Calculated properties

When MnCo4Ni (P2/m) (on the lattice of MnCo4Pd) is calculated with N12, the net spin moment is 1.74 μB per atom.
We ran PBEsol+U on F₆InMnV (No. 149) (-3.6% uniaxial deformation along [112̄0]) and found that its net spin moment is 0.78 μB per atom.
We ran PBEsol on CoRh₂Sn (No. 139) and found that its net spin moment is 0.55 μB per atom. As measured, it has a saturation moment per atom of 0.61 μB.
When ZrNi7 (P-6m2) is calculated with PBEsol, the net spin moment is 0.12 μB per atom.
When CoIn₂ (No. 225) (constrained to the PdIn₂ lattice) is calculated with SCAN, the net spin moment is 0.65 μB per atom.
When GaNi₉Sc₂ (No. 123) is calculated with LDA, the net spin moment is 0.10 μB per atom.
When C₂H₈CoN₂O₄Te₂ (No. 14) (at 8 GPa) is calculated with r²SCAN+rVV10, the net spin moment is 0.16 μB per atom.
We ran MVS on Fe2Pt5Ni3 (C2/m) and found that its net spin moment is 1.08 μB per atom.
We ran PBEsol on Fe₆In₂SbSn (No. 187) (constrained to the Pd₆In₂SnSb lattice) and found that its net spin moment is 1.42 μB per atom.
When CoMnNi₁₄ (No. 38) (-3.6% uniaxial deformation along [010]) is calculated with r2SCAN, the net spin moment is 0.96 μB per atom.
When S₅Se₃Sn₃V (No. 8) is calculated with r2SCAN, the net spin moment is 0.08 μB per atom.
When Pt3Fe4 (R3) is calculated with AM05, the net spin moment is 1.75 μB per atom.
When Gd₂Mn₂O₇ (No. 12) is calculated with MS-B86bl, the net spin moment is 1.82 μB per atom.
We ran HISS on F₂NpO₂ (No. 166) (+3% uniaxial deformation along [112̄0]) and found that its net spin moment is 0.20 μB per atom.
When BiCoCu (No. 216) is calculated with HSE06, the net spin moment is 0.67 μB per atom.
We ran OFR2 on Co₂O₄PtSi (No. 42) and found that its net spin moment is 0.75 μB per atom.